Calculated properties

Crystal & Symmetry & Case & Method & Calculated smallest direct gap [eV] & measured \\
\hline
YGaN$_2$ & R-3m & - & SCAN & 2.401 & - \\
hafnium zirconate & Pc & - & r2SCAN & 4.780 & - \\
Hf$_3$S$_5$Te & - & 2D sheet, +6% biaxial strain in its plane & r2SCAN & 2.001 & - \\
AlGa3O6 & Cm & +1.5% biaxial strain in the (001) plane & HSE06@PBE & 4.301 & Al0.5Ga1.5O3 (alloy, monoclinic beta, C2/m): band gap = 5.15 eV (film, XPS energy loss onset) \\